Simulation summary

With PBEsol, at 300 K with vibrations, on the crystal relaxed again in that, we obtain for BaV2O6·H2O (No. 19) a cell volume per atom of 14 Å3/atom.

Calculations on alpha-tungsten silicide with r2SCANh yield a cell volume per atom of 13 Å3/atom. Experiment gives it a volume of 13.48 Å³/atom (diffraction).

Calculations on KZn4B3O9 (No. 13) with HSEsol yield a cell volume per atom of 13 Å3/atom. In the lab, it shows a volume of 12.70 Å³/atom (diffraction).

With r2SCAN+D4, we obtain for praseodymium dihydride (No. 225) a cell volume per atom of 14 Å3/atom. Measurements on it find a volume of 13.99 Å³/atom (diffraction).

Calculations on hcp elemental terbium with HSEsol yield a cell volume per atom of 32 Å3/atom. In the lab, it shows a volume of 31.97 Å³/atom (diffraction).

Calculations on ilmenite cobalt titanium trioxide with r2SCAN+rVV10 yield a cell volume per atom of 10 Å3/atom. In the lab, it shows a volume of 10.27 Å³/atom (diffraction).

With vdW-DF-cx, we obtain for cubic uranous oxide a cell volume per atom of 13 Å3/atom. Measurements on UO2 (Fm-3m) find a volume of 13.63 Å³/atom (diffraction).

Calculations on topaz-OH (Al2SiO6H2) (No. 62) with LDA yield a cell volume per atom of 8 Å3/atom.

With vdW-DF-cx, we obtain for FeCr2O4 (Fd-3m) a cell volume per atom of 10 Å3/atom. Experiment gives FeCr2O4 (Fd-3m) a volume of 10.50 Å³/atom (diffraction).

With r²SCAN, we obtain for hexagonal tantalum disilicide a cell volume per atom of 14 Å3/atom. As measured, TaSi2 (P6422) has a volume of 14.47 Å³/atom (diffraction).

Calculations on CsCl-type ZnTm with PBE+D3 yield a cell volume per atom of 21 Å3/atom. In experiments on it, the volume is 21.70 Å³/atom (diffraction).

Calculations on half-Heusler ZrCoSb (F-43m) with revPBE yield a cell volume per atom of 19 Å3/atom.

Calculations on Pr2Te4O11 (C2/c) with LAK yield a cell volume per atom of 16 Å3/atom. Measurements on Pr2Te4O11 (C2/c) find a volume of 15.30 Å³/atom (diffraction).

With LDA, we obtain for iron diiodide (No. 164) a cell volume per atom of 24 Å3/atom.

With optB88-vdW, we obtain for B2 RuHf (No. 221) a cell volume per atom of 17 Å3/atom. Experiment gives it a volume of 16.90 Å³/atom (diffraction).

Calculations on B2 LuIr (Pm-3m) with r2SCAN+rVV10 yield a cell volume per atom of 18 Å3/atom. In experiments on LuIr (Pm-3m), the volume is 18.46 Å³/atom (diffraction).